Calculated properties

Within PET-OMAD-S+D3(BJ) (machine-learned potential), Cd2Zn2S3Se (Pm, #6) (remark: without LO-TO splitting) is found to have an ω_max(Γ) of 330 cm⁻¹. Co2CuAg (P3m1, #156) was studied in DFT-PBE, where its ΔH_f equals 0.2 eV per atom. A two-dimensional structure of ZrS2 (+1.5% uniaxial strain along the shortest lattice vector) was studied in WC, where its lowest optical phonon frequency at Γ (imaginary shown as negative) equals 150.7 cm⁻¹. Within DFT-PBE, Ruddlesden–Popper K2NiF4 (+1.5% [100]/[001] shear strain) is found to have a largest single-site spin moment (m_max) of 1.593 Bohr magnetons, an elastic strain energy of 0.187 meV atom⁻¹ and a tangential stress of 0.261 GPa. Measurements on unstrained K2NiF4 (K2NiF4 type, I4/mmm) find an ordered moment of 2 μB (for Ni). Within DFT-HSE06, NaMnP (P4/nmm, #129) is found to have a largest single-site spin moment (m_max) of 2.600 Bohr magnetons. Experimentally, it has an ordered moment of 3.63 μB (for Mn, at 15 K, by neutron diffraction). PtCu4Al2 (R3m, #160) was studied in PET-OMAD-S (machine-learned potential), where its average volume per atom equals 13 Å3/atom. Within DFT-PBEsol, ThCoSn4 (Cmcm, #63) (remark: doubtful: it relaxed to a cell whose proportions differ from the given one's by over 8%) is found to have a calculated E_g of 0.0 eV. Within PBE+U, Na2CuMnF7 (Imma) is found to have a net spin moment of 0.3 μB per atom. Within DFT-PBE, ordered GeS0.5Se1.5 (C2, #5) ([001] axis strained by +1.6%, remaining dimensions unchanged) is found to have a static relative permittivity of 10. InGaAl2N4 (Pm, #6) (ε_biax = +0.75% in the (010) plane) was studied in SevenNet-0 (machine-learned potential), where its average volume per atom equals 12 Å3/atom. Within DFT-PBEsol, ordered Sn0.5Si0.5O2 (P-6m2, #187) is found to have an average volume per atom of 22 Å3/atom. Within DFT-PBE, SnS2 (I-42d) (remark: doubtful: it relaxed to a cell whose proportions differ from the given one's by over 8%; without LO-TO splitting) is found to have an ω_max(Γ) of 341 cm⁻¹. Measurements on SnS2 (P-3m1) find a highest zone-centre phonon of 339 cm⁻¹ (single crystal, room-temperature far-infrared reflectivity). Within DFT-PBEsol, MgZn2Te3 (P63mc) is found to have a harmonic average of the effective mass of holes over crystal directions of 0.262 m_0. Within DFT-PBEsol, Pd2Ge (P6_3/mmc, #194) (at a pressure of 5 GPa) is found to have an average volume per atom of 14 Å3/atom. Within DFT-HSE06, Al2NP (P3m1, #156) (ε_biax = +2.4% in the (0001) plane) is found to have a calculated E_g of 0.4 eV. ordered Ga0.5In0.5N (P3m1, #156) was studied in DFT-HSE06, where its calculated E_g (direct) equals 1.256 eV. When Ga0.5In0.5N (alloy, wurtzite, P63mc) is measured, the band gap is 1.75 eV (film, 295 K, optical absorption). Sc2InN3 (P-3m1, #164) (ε_biax = -1% in the (10-10) plane) was studied in DFT-r2SCAN (remark: doubtful), where its CBM effective mass equals 0.56 m_0. Ni2AuInBi (P3m1) was studied in SevenNet-0 (machine-learned potential), where its average volume per atom equals 19 Å3/atom. Ge3N4 (P31c, #159) (at a pressure of 8 GPa) was studied in DFT (LDA), where its calculated E_g equals 2.7 eV. LiMnPO4 (Pnma, #62) was studied in DFT-PBE (remark: not the ground state), where its net spin moment equals 0.7 μB per atom. Within DFT-PBEsol, Pb3SeTe2 (P-6m2, #187) is found to have a calculated E_g of 0.5 eV. Within DFT-PBE, Sr2Ge2As3Cl3 (Cm, #8) is found to have a calculated density of 3.864 g cm⁻³, an average distance from each atom to its closest neighbor of 2.706 angstrom, a cell length a of 15.77 angstrom, a lattice parameter b of 4.433 angstrom, a c of 8.823 angstrom and a conventional unit-cell parameter β of 114.8 degrees. Hg2ZnSe3 (P3m1, #156) was studied in MACE-MPA-0 (machine-learned potential), where its average volume per atom equals 28 Å3/atom. Within PET-MAD-S 1.6+D3(BJ) (machine-learned potential), ordered Sc0.5Al0.5N (P4/mmm, #123) (ε_biax = -1.5% in the (100) plane) is found to have an elastic strain energy of 8.006 meV atom⁻¹ and an average in-plane normal stress (+ tensile, − compressive) of -8.896 GPa.